Computed values

AlGa3P4 (P-43m)
functional: PBEsol
theoretical minimum direct energy gap: 1.517 eV

Al2NP (P3m1)
functional: PBE
V/N: 15.3 Å³ per atom

Cs1 Li1 Nb1 O6 Ta1 (R3m)
functional: PBE
directionally averaged hole effective mass (harmonic mean): 1.663 m0

Bi6SSe4Te4, sheet
functional: r2SCAN
average nearest-neighbor distance: 2.976 Å
thickness d from the bottommost to the topmost atom: 7.269 Å
cell parameter a: 7.357 Å
unit-cell edge length b: 12.74 Å
average distance from the Bi site to its 6 nearest neighbors: 3.028 Å

O4 Si1 Ti1 (P2)
functional: rigid-ion Morse (force field)
remark: without LO-TO splitting
highest-frequency Γ mode without LO–TO splitting: 1028 cm⁻¹

Pb2ZrSnO6 (Pmm2), +0.75% uniaxial strain along [100]
functional: PBE
CBM effective mass: 0.36 m0

rocksalt ZnTe
functional: PBE
V/N: 23.8 Å³ per atom
experiment: ZnTe (F-43m): volume 28.22 Å³/atom (diffraction)

Ba1 O9 Pb2 Ti3 (Cmmm)
functional: MACE-MPA-0 (machine-learned potential)
lowest optical-branch frequency at the BZ center (negative for an imaginary mode): -191.9 cm⁻¹

Rh
functional: PBE
V/N: 14.2 Å³ per atom
experiment: volume 13.75 Å³/atom (diffraction)

Cu3 Rb1 S2 (C2/m)
functional: PET-MAD-S 1.6 (machine-learned potential)
heat of formation: -0.60 eV/atom

NbCrCN (P3m1), +3% biaxial strain in the (11-20) plane, other dimensions held
functional: SevenNet-l3i5 (machine-learned potential)
elastic strain energy: 22.54 meV/atom
mean in-plane stress σ$_{∥}$ (positive = tensile): 9.248 GPa

CaO, sheet
functional: PBE
remark: doubtful
average nearest-neighbor distance: 2.355 Å

wurtzite BN, +0.5% [0001] uniaxial strain
functional: PBEsol
elastic strain energy: 0.456 meV/atom
tension-positive uniaxial stress: 5.127 GPa

K1 Li1 Mo1 N2 (P$\bar{4}$m2)
functional: PBE
D(E) averaged from about 0.2 eV below to about 0.2 eV above E$_{F}$: 0.168 states/eV per atom

Cd2 S1 Se1 Te2 Zn2 (P3m1)
functional: Stillinger-Weber (force field)
C$_{44}$: 26.64 GPa

Sn2PbSeTe2 (P21/m)
functional: GLLB-SC
remark: doubtful
directionally averaged hole effective mass (harmonic mean): 0.088 m0

S1 Se1 Zr1 (R3m)
functional: PBE
remark: doubtful: differences from other cells or methods may come from unequal k-meshes, smearings or other settings
G$_{H}$: 24.15 GPa
polycrystalline Young's modulus (Hill): 59.43 GPa
C$_{11}$: 73.71 GPa
C$_{12}$: 20.98 GPa
C$_{13}$: 16.29 GPa
C$_{33}$: 76.03 GPa

sphalerite (ZnS)
functional: PBE
remark: without LO-TO splitting
highest-frequency Γ mode without LO–TO splitting: 264 cm⁻¹
experiment: highest zone-centre phonon 277 cm⁻¹ (Raman scattering at room temperature)

Sc2Ge2Se5, sheet
functional: PBE
remark: doubtful
directionally averaged hole effective mass (harmonic mean): 0.475 m0

CdI2-type GeSe$_{2}$, lattice parameters set to SnSe$_{2}$ values
functional: rev-vdW-DF2
remark: without LO-TO splitting
highest-frequency Γ mode without LO–TO splitting: 243 cm⁻¹

Mn1 O1 Pd1 Se1 (Cm)
functional: LDA
average distance from the Mn site to its 3 nearest neighbors: 1.934 Å

Ti2NbVN4 (R3m)
functional: TPSS
D(E) averaged from about 0.2 eV below to about 0.2 eV above E$_{F}$: 0.516 states/eV per atom

Hf2 Se5 Te1 Zr1 (Cm), +3% (100) biaxial strain
functional: PBE+D3(BJ)
V/N: 26.0 Å³ per atom

Ge2 Ni2 Th1 (I4/mmm), +1.5% (001) biaxial strain
functional: SevenNet-l3i5 (machine-learned potential)
lowest optical-branch frequency at the BZ center (negative for an imaginary mode): -65.64 cm⁻¹

B2 CoFe (Pm$\bar{3}$m)
functional: PBE
magnetic moment: 2.26 Bohr magnetons per atom
experiment: saturation moment per atom 2.42 μB (magnetization)

Ge1 Hf1 Si1 Te8 Zr1, 2D slab
functional: HSE06@PBE
theoretical minimum direct energy gap: 1.357 eV

ordered W$_{0.5}$Mo$_{1.5}$N (Imm2), -0.8% (100) biaxial strain
functional: PET-OMat-S (machine-learned potential)
V/N: 12.1 Å³ per atom

ZrTi3O8 (C222), +3% uniaxial strain along [001]
functional: GFN1-xTB (tight binding)
remark: doubtful
directionally averaged hole effective mass (harmonic mean): 2.401 m0

Ni1 Sc2 Zn1 (P6$_{3}$cm)
functional: PBE
V/N: 17.6 Å³ per atom

Nb1 S2 (R$\bar{3}$m)
functional: LDA
D(E) averaged from about 0.2 eV below to about 0.2 eV above E$_{F}$: 0.546 states/eV per atom
Fermi-surface average of v$_{F}$: 4.698 10⁵ m/s

Ca1 Li1 Ni1 P2 (I$\bar{4}$m2)
functional: MACE-MPA-0 (machine-learned potential)
G$_{H}$: 57.30 GPa
polycrystalline Young's modulus (Hill): 139.0 GPa
C$_{11}$: 167.6 GPa
C$_{12}$: 19.50 GPa
C$_{13}$: 48.52 GPa
C$_{33}$: 160.0 GPa

Cs2RbCl3 (I4/mmm)
functional: r2SCAN+D4+SOC
remark: doubtful: it includes the strain energy of another functional's geometry
heat of formation: -2.26 eV/atom